P1 Pd1 Rh1 (space group P4/nmm, #129) | r2SCAN | E<sub>f</sub>: -0.69 eV per atom
Hg2GaBi5 (space group Cm) | PBEsol | ⟨d<sub>NN</sub>⟩ (Ga site, 8-fold coordination): 3.202 angstrom
rocksalt barium monoxide (space group Fm-3m, #225) | PET-OMAD-S (machine-learned potential) | bulk modulus B<sub>0</sub>: 73 GPa; vs lab value: bulk modulus 70.7 GPa (298 K, adiabatic)
iron carbide (space group R-3c, #167) | r2SCAN | E<sub>f</sub>: 0.13 eV per atom; vs lab value: Fe3C (Pnma): formation enthalpy 25.1 kJ/mol (298 K)
Cu4 P5 U2 (space group I4/mmm, #139) | PET-OMat-S (machine-learned potential) | min. optical phonon freq. at Γ (imag. as negative): 61.32 cm⁻¹
neptunium nitride (space group Fm-3m, #225) | PBEsol | electronic DOS in a window of about ±0.2 eV centered on the Fermi energy: 1.978 states/eV per atom | Fermi velocity averaged over the Fermi surface: 1.681 10⁵ m/s | spin polarization ratio near the Fermi energy: 69.92 % | Hill-averaged shear modulus G<sub>H</sub>: 86.47 GPa | Young's modulus E in the Hill approximation: 226.6 GPa | elastic stiffness constant C<sub>11</sub>: 393.2 GPa
Hg1 Pb4 S4 Te1 (space group I4/m, #87) | r2SCAN | length of lattice vector a: 9.581 angstrom | length of lattice vector c: 5.933 angstrom | crystallographic density D<sub>x</sub>: 7.838 g/cm^3 | mean NN distance: 2.903 angstrom
Ge5 Nb2 Si1 Ta1 (space group C2, #5) | MVS | calculated bandgap: 0.00 eV
As4 Ga6 N1 P1 (space group Pm, #6) | r2SCAN | crystallographic density D<sub>x</sub>: 5.239 g/cm^3 | mean NN distance: 2.271 angstrom | length of lattice vector a: 5.379 angstrom | lattice parameter b: 3.857 angstrom | length of lattice vector c: 11.66 angstrom | lattice angle β of the conventional cell: 90.04 degrees
Ni4 Sb1 Sn1 (space group P4mm, #99) | r2SCAN | mean atomic volume: 14.2 Å³ per atom
rock-salt SrO (space group Fm-3m) | PBEsol | hole effective mass (harmonic mean over directions): 0.819 m_0 | Hill-averaged shear modulus G<sub>H</sub>: 59.71 GPa | Young's modulus E in the Hill approximation: 147.9 GPa | elastic stiffness constant C<sub>11</sub>: 184.7 GPa | elastic stiffness constant C<sub>12</sub>: 48.95 GPa; vs lab value: shear modulus 58.7 GPa, Young's modulus 143 GPa (cubic, polycrystal, 293 K, isotropic average from single-crystal data), C11 160.1 GPa (cubic, single crystal, 300 K), C12 45 GPa (ultrasonic pulse-echo)
Cu2 In1 Sn1 (space group Pmmn, #59), geometry optimized from Pmmn | PBEsol | electronic DOS in a window of about ±0.2 eV centered on the Fermi energy: 0.341 states/eV per atom | Hill-averaged shear modulus G<sub>H</sub>: 34.22 GPa | Young's modulus E in the Hill approximation: 91.28 GPa | Hill-averaged Poisson ratio: 0.334 | longitudinal acoustic velocity (polycrystalline average): 4.078 km/s | polycrystalline shear wave velocity: 2.037 km/s